monoclinic Na2CO3, +1.2% isotropic strain within the (100) plane / revPBE+D3(BJ) / mean electron mass 0.64 m_e
monoclinic ScCu2InO4 [C2/m] / PBEsol+U / mean electron mass 0.47 m_e
trigonal Hf2TiO6 [P-3m1] / PBEsol / mean electron mass 1.81 m_e
tetragonal SiSe2 [I-42d], in the GeSe2 lattice / RPBE (remark: doubtful) / mean electron mass 0.78 m_e
monoclinic ordered W0.2Mo0.8S2 [Cm], +1% isotropic strain within the (100) plane / GFN1-xTB (tight binding) (remark: doubtful) / mean electron mass 0.80 m_e
hexagonal BiTeCl [P6_3mc], -0.75% [0001] uniaxial strain / rVV10 / mean electron mass 0.20 m_e; vs experiment: BiTeCl (P63mc): electron mass = 0.2 m_e (doped, in the basal plane, Shubnikov-de Haas oscillations)
orthorhombic KNaTaNbO6 [Pmmm], -0.8% isotropic strain within the (100) plane / PBEsol / mean electron mass 0.39 m_e
WSeS, sheet, uniaxial Δa/a_0 = +2.25%, with a the shortest lattice vector / PBEsol+SOC (remark: doubtful: the result may have an error that comes from the set-up or the analysis) / mean electron mass 0.30 m_e
monoclinic SnSi5Ge6 [C2], +1% isotropic strain within the (010) plane / GFN1-xTB (tight binding) / mean electron mass 0.36 m_e
hexagonal GeO2 [P6_3/mmc] / PBEsol / mean electron mass 0.33 m_e
cubic Sr2CaMoO6 [Fm-3m], external pressure of 1.5 GPa / PBE / mean electron mass 0.87 m_e
monoclinic YGaAlN3 [P2_1], +0.8% [010] uniaxial strain / PBE / mean electron mass 0.73 m_e
Ba3TiO5 [I4/mcm], +1% biaxial strain in the (110) plane / vdW-DF2 / mean electron mass 1.46 m_e
trigonal SnSi5C6 [P3m1] / RPBE / mean electron mass 0.42 m_e
monoclinic TaVSe5 [Pm] / PBE+U (remark: doubtful) / mean electron mass 2.11 m_e
BaPbZr2O6 [Amm2], -2% biaxial strain in the (100) plane / GLLB-SC / mean electron mass 0.80 m_e